Computed values

r²SCAN+rVV10 gives Cu3Au-type VPt3 an enthalpy of formation of -0.52 eV per atom. Experimentally, VPt3 (I4/mmm) has a formation enthalpy of -110 kJ/mol, or -0.284 eV/atom (direct synthesis calorimetry at 1473 K).
PBE predicts that YScAl2N4 (Cmmm) (at 16 GPa) has a distance from Al to its farthest first-shell neighbor of 2.184 angstrom and a ΔV/V of -6.920 %.
PBE gives Y2Cl3 (C2/m) (+1.2% biaxial strain in the (001) plane) a calculated E_gap of 0.76 eV. When Y2Cl3 (C2/m) is measured, the optical gap is 1.14 eV (at room temperature, from optical reflectance, on a pressed powder).
r2SCAN predicts that cubic perovskite BaRuO3 (Pm-3m) has a volume of 13.0 Å^3/atom. In experiments on BaRuO3 (R-3m), the volume is 13.78 Å³/atom (diffraction).